DFT results

gamma-AlO(OH) (space group Cmc2$_1$) by r²SCAN+rVV10 -> bulk modulus 118 GPa [expt.: AlO(OH) (Pmn21): bulk modulus = 152 GPa (powder, static compression)]
La2RhGe3 (space group P6/mmm) by r2SCAN -> net magnetic moment 0.00 μB per atom
Ba$_2$CdS$_3$ (space group Pnma) by r²SCAN+rVV10 -> density 4.79 g/cm³, energy above competing phases -28 meV/atom, cohesive energy 4.42 eV/atom
Ba$_2$LaFe$_3$O$_9$ (space group P$\bar{3}$m1) by r2SCAN -> net magnetic moment 0.00 μB per atom